When TiMo2VTe8 (Pm) is calculated with DFT-LDA, the cell volume per atom is 24.3 Å³/atom.
We ran PET-OMat-S (machine-learned potential) on Co2PtPd (Pmmm) and found that its cell volume per atom is 13.4 Å³/atom.
We ran GGA-PBEsol on InAlGaAs3 (C2221) and found that its cell volume per atom is 24.5 Å³/atom.
We ran GGA-PBEsol on ordered Mg0.5Zn0.5O (Pmc21) and found that its cell volume per atom is 11.8 Å³/atom.
In the lab, ScAlO3 (Pnma) shows a volume of 9.30 Å³/atom (293 K, diffraction). We ran GGA-PBE on ScAlO3 (R3c) and found that its cell volume per atom is 10.1 Å³/atom.
As measured, PbFCl (P4/nmm) has a volume of 20.31 Å³/atom (diffraction). We ran SevenNet-l3i5 (machine-learned potential) on PbFCl (P63/mmc) and found that its cell volume per atom is 21.9 Å³/atom.
We ran PET-MAD-S 1.6 (machine-learned potential) on Sc3InN4 (P-43m) and found that its cell volume per atom is 14.8 Å³/atom.
We ran rigid-ion Morse (force field) on ordered Sn0.5Si0.5O2 (P21/c) and found that its cell volume per atom is 10.1 Å³/atom.
In the lab, NaBr (Fm-3m) shows a volume of 26.65 Å³/atom (305 K, diffraction). When rock-salt NaBr (Fm-3m) is calculated with TPSS, the cell volume per atom is 27.2 Å³/atom.
As measured, LiFe6Ge4 (R-3m) has a volume of 13.13 Å³/atom (diffraction). When LiFe6Ge4 (R-3m) is calculated with SevenNet-l3i5 (machine-learned potential), the cell volume per atom is 13.0 Å³/atom.
We ran GGA-PBEsol on ordered Al0.875In0.125Sb0.875As0.125 (Cm) and found that its cell volume per atom is 29.1 Å³/atom.
When Cs2PtI6 (Fm-3m) is measured, the volume is 40.73 Å³/atom (diffraction). We ran r2SCAN meta-GGA on vacancy-ordered double perovskite Cs2PtI6 and found that its cell volume per atom is 43.0 Å³/atom.
We ran PET-MAD-S 1.6 (machine-learned potential) on AuCuSn8 (C222) and found that its cell volume per atom is 24.8 Å³/atom.
We ran PET-OMat-S (machine-learned potential) on ordered Mg0.25Cd0.5Zn0.25Te0.75S0.25 (P1) and found that its cell volume per atom is 31.2 Å³/atom.
In experiments on Sn (I41/amd), the volume is 27.05 Å³/atom (diffraction). When face-centered cubic Sn is calculated with DFT-LDA, the cell volume per atom is 26.6 Å³/atom.
We ran PBEsol+D3(BJ) on ordered Si0.5Sn0.5 (P-6m2) and found that its cell volume per atom is 26.1 Å³/atom.